Computed values

[TPSS] HfVN2 (P-6m2), on the lattice of HfTaN2: computed energy band gap = 0.00 eV
[MACE-MPA-0 (machine-learned potential)] Ga4SnO8 (C2/m): incompressibility = 137 GPa
[Tersoff (force field)] hexagonal-diamond germanium, +2.4% biaxial strain in the (10-10) plane: mean atomic volume = 23.5 Å3/atom [expt.: unstrained Ge (Fd-3m): volume 22.64 Å³/atom (298 K, diffraction)]
[GGA-PBE] wurtzite GaAs (P63mc), at 0.5 GPa (remark: doubtful: the gap is so narrow that the bands may be inverted): mh* (harmonic average over directions) = 0.045 m0 [expt.: GaAs (zincblende, F-43m) at ambient pressure: hole mass 0.47 m_e (300 K)]
[GGA-PBEsol] simple cubic Bi (Pm-3m): mean atomic volume = 33.3 Å3/atom [expt.: Bi (R-3m): volume 35.38 Å³/atom (diffraction)]
[DFT-LDA] rock-salt TiN (Fm-3m), +1.5% biaxial strain in the (110) plane: mean atomic volume = 9.3 Å3/atom [expt.: unstrained TiN (Fm-3m): volume 9.49 Å³/atom (diffraction)]
[DFT-LDA] SbB₅N₆ (P6̄m2, #187): N(E) within ~0.4 eV of EF = 0.156 states/eV per atom
[revPBE] Pb₂ScKO₆ (Amm2, #38): computed energy band gap = 0.00 eV
[PET-MAD-S 1.6 (machine-learned potential)] TaScBa₂O₆ (Amm2, #38), +0.5% uniaxial strain along [010]: mean atomic volume = 14.1 Å3/atom
[GGA-PBEsol] HfAl₂PbO₆ (P4/mmm, #123): mean atomic volume = 10.1 Å3/atom
[r²SCAN] BiAlRh₄Zr₂ (R3̄m, #166): computed energy band gap = 0.00 eV
[GGA-PBEsol] InBAs₂ (P4̄m2, #115): N(E) within ~0.2 eV of EF = 0.046 states/eV per atom, G_VRH = 43.09 GPa, Young's modulus E in the Hill approximation = 110.1 GPa, C11 = 140.5 GPa, C12 = 38.27 GPa, C13 = 58.88 GPa
[PET-OMat-S (machine-learned potential)] NiAgAsI (R3m, #160): incompressibility = 56 GPa
[r²SCAN+rVV10] SnTa (P3̄m1, #164): mean magnitude of the group velocity on the Fermi surface = 4.969 10⁵ m/s
[vdW-DF-cx] ordered PbS₀.₅Se₀.₅, freestanding sheet, +4% uniaxial strain along a shortest lattice vector, other dimensions held (remark: doubtful): E_vac − E_VBM = 4.59 eV
[GGA-PBEsol] NbZrBaNaO₆ (F4̄3m, #216): mean atomic volume = 13.5 Å3/atom
[MEAM (force field)] NiPd (P6̄m2, #187), +1.5% biaxial strain in the (10-10) plane: strain energy = 5.098 meV/atom, mean in-plane stress σ∥ (positive = tensile) = 4.020 GPa
[HSE06+D3(BJ)] Mg₃SeTe₂ (Imm2, #44): computed direct gap Eg,dir = 3.057 eV
[PET-MAD-S 1.6 (machine-learned potential)] ordered Sc₀.₅In₀.₅N (C2/m, #12): mean atomic volume = 11.9 Å3/atom
[r²SCAN] CdAg₂Li (Fm3̄m, #225): mean atomic volume = 17.4 Å3/atom
[PBE+SOC] Nb (columbium) (Im3̄m, #229): N(E) within ~0.2 eV of EF = 1.498 states/eV per atom, mean magnitude of the group velocity on the Fermi surface = 5.660 10⁵ m/s
[GGA-PBEsol] Ni₅Fe₂Mn₃ (P4/mmm, #123), +1.5% biaxial strain in the (001) plane: computed energy band gap = 0.00 eV
[DFT-LDA] MnTiLa₂O₆ (Fm3̄m, #225): density = 7.201 g cm⁻³, mean nearest-neighbor separation = 2.045 Å, a-axis lattice constant = 7.604 Å, average of the 6 shortest interatomic distances from the Mn site = 1.879 Å
[PET-MAD-S 1.6 (machine-learned potential)] AlGa₃N₃P (P3m1, #156), +4.5% shear strain between [0001] and [1-100]: strain energy = 5.393 meV/atom, shearing stress (τ) = 2.827 GPa